PrGaO3 (space group Pnma); r2SCAN+rVV10; shear modulus 92 GPa; Young's modulus 237 GPa
Sr2SiO4 (space group Pnma); r2SCAN; hole self-trapping energy 0.83 eV; depth of the self-trapped hole's level 2.16 eV; depth of the level of a hole self-trapped on O 2.16 eV
pseudocubic Si3P4 (space group P-43m); r2SCAN+rVV10; bulk modulus 80 GPa
K3SbSe4 (space group I-43m); r2SCAN+rVV10; elongation of the equilibrium shape 1; flatness of the equilibrium shape 1; share of the equilibrium shape on its main form of face 83 %; mean surface energy of the equilibrium shape 0.318 J/m²; formation energy of a 5 nm particle -0.946 eV per atom; sphericity of the equilibrium shape 0.93
Rb4SiTe4 (space group P42/nmc); HSE06; theoretical least direct gap 2.54 eV; theoretical band gap with spin-orbit coupling 2.36 eV
CaYO(BO3) (space group Pnma); DD-r2SCANH with spin-orbit coupling; excess of the least direct gap over the band gap by DD-r2SCANH 0.00 eV
N2S3O5 (space group P21/c); r2SCAN+rVV10; net moment 0.0 μB/atom
Y4SeS3 (space group P63/mmc); r2SCAN; elongation of the equilibrium shape 1.1; flatness of the equilibrium shape 1; share of the equilibrium shape on its main form of face 47 %; mean surface energy of the equilibrium shape 0.94 J/m²; formation energy of a 5 nm particle -2.048 eV per atom; sphericity of the equilibrium shape 0.95
Li2SiF6 (space group P321); r2SCAN+rVV10, averaged at 300 K; mean hole mass 18.31 mₑ
ordered In0.5Al0.5N (space group P3m1); r2SCAN; volume 13 Å³/atom
HgZn3S4 (space group P-43m); the study of doping limits (r2SCAN+rVV10, against HSE06's band edges); n-type doping limit below the conduction-band bottom 0.30 eV; p-type doping limit above the valence-band top -0.15 eV; lower doping limit -0.15 eV
Hf2Cr2C3 (space group C2/m); r2SCAN+rVV10; shear modulus 146 GPa; Young's modulus 351 GPa
Y3ScO6 (space group Ia-3), vanadium at the yttrium position; the study of a defect (r2SCAN, along one configuration coordinate); width of the defect's emission band at half its height, at 300 K 0.67 eV; defect's Huang-Rhys factor 17.4
SrTiN2 (space group P4/nmm); HSE06; theoretical band gap 2.0 eV; vs observed: band gap = 1.63 eV (polycrystal, optical absorption edge)
Bi16Sc15InO48 (space group R3); r2SCANh; net moment 0.0 μB/atom
SmBi3O6 (space group Ia-3); r2SCAN (remark: 4f moments left out); net moment 0.0 μB/atom
Li5Cu2Ge2 (space group P-3m1); r2SCAN; energy of formation -0.3 eV/atom
Ba5V5O14 (space group P-3m1), (11-20) slab; r2SCAN (remark: on (11−20), next to V); barrier to splitting adsorbed H2 in r2SCAN 0.39 eV; barrier to splitting gaseous H2 in r2SCAN 0.135 eV; transition-state energy for splitting H2 in r2SCAN 0.14 eV
open-framework Si (Si24); r2SCAN; bulk modulus 84 GPa; vs observed: bulk modulus = 91 GPa (powder, synchrotron X-ray diffraction in a diamond anvil cell)
V5C2 (space group C2/c); r2SCAN; net moment 0.0 μB/atom
NaAlTe3 (space group P21/c); r2SCAN+rVV10; shear modulus 7 GPa; Young's modulus 19 GPa
spinel Cu2GeO4; r2SCAN+U; net moment 0.0 μB/atom
Ti6PtSb (space group Pm-3); PBEsol; volume 16 Å³/atom
La6CoPd2 (space group P-62m), (11-20) slab; RPBE; adsorption energy of H by RPBE -0.67 eV
Sr7Bi16HgO48 (space group P-31m); HSE06; volume 16 Å³/atom
Zr4MnCu (space group I422), (3 2 1) slab; r2SCAN; surface energy 1.8 J/m2
GePN3 (space group P21), (100) surface, atoms: as cut; r2SCAN+rVV10; semilocal ionisation energy 6.19 eV; semilocal electron affinity 1.72 eV
AgHg2BS4 (space group Pmn21); r2SCAN; shear modulus 22 GPa; Young's modulus 58 GPa
In12RuV3O28 (space group Cm); r2SCAN; energy of formation -1.9 eV/atom
Ge4Se9 (space group Pca21); r2SCAN+rVV10, without spin-orbit coupling, at 300 K; density-of-states mass of the electrons 1.06 mₑ; density-of-states mass of the holes 2.48 mₑ
monoclinic tridymite (SiO2) (space group Cc); r2SCAN; net moment 0.0 μB/atom
BaAu4Sn12 (space group Im-3); r2SCAN; net moment 0.0 μB/atom